r²SCAN+rVV10 run on Mn2NiN [I4/mmm] finished: formation energy = -0.16 eV/atom
PBE run on orthorhombic BaI2 [Pnma], no spin finished: density ρ = 4.92 g/cm^3, E_coh per atom = 3.32 eV/atom; vs measured: BaI2 (Pnma): density 5.15 g/cm³ (printed as specific gravity), cohesive energy 244.8 kcal/mol (298 K)
HSE06 run on InAlCl4 [Pnma] finished: calculated band gap = 4.84 eV
r²SCAN+rVV10 run on Br3Cu2Tl [Cc, monoclinic] finished: average volume per atom = 26.1 Å³ per atom
PBEsol run on CuLiMgS2 [P3m1, trigonal] finished: net magnetic moment μ = 0.00 μB/atom
r2SCAN run on BaH6Y3 [P-3m1, trigonal] finished: average volume per atom = 15.3 Å³ per atom
PBE run on CeInRh [P-62m, hexagonal] finished: net magnetic moment μ = 0.00 μB/atom
HSE06 run on B2H4K2O12Si3 [Fdd2, orthorhombic] finished: calculated minimum direct band gap = 7.49 eV
HSE06 run on Rh2S2Te [Pbcn, orthorhombic] finished: calculated band gap = 0.17 eV
r²SCAN+rVV10 run on TlBiS2 [R-3m] finished: average volume per atom = 26.8 Å³ per atom; vs measured: volume 26.59 Å³/atom (295 K, diffraction)
PBE run on orthorhombic cesium lead tribromide [Pnma, orthorhombic] finished: formation energy = -1.33 eV/atom
r²SCAN fit to orders run on MnTaO4 [I41md], transition: Curie finished: θCW (fit to energies of magnetic configurations) = 238 K, width of the magnon spectrum from mapping the energies of magnetic orders onto a spin model = 61 meV, spin-wave stiffness D from energy mapping = 63 meV Å²
r²SCAN+rVV10 run on LuNpSe4 [P21/m, monoclinic] finished: formation energy = -1.66 eV/atom
r²SCAN+U run on Lu2Cr2O7 [C2/m] finished: net magnetic moment μ = 0.00 μB/atom
r²SCAN+D4 run on silver(I) sulfide [P42/nnm, tetragonal] finished: formation energy = -0.06 eV/atom; vs measured: Ag2S (α): formation enthalpy -32 kJ/mol (298 K)
r²SCANh run on AcBiO6Ra2 [R-3, rhombohedral] finished: average volume per atom = 18.1 Å³ per atom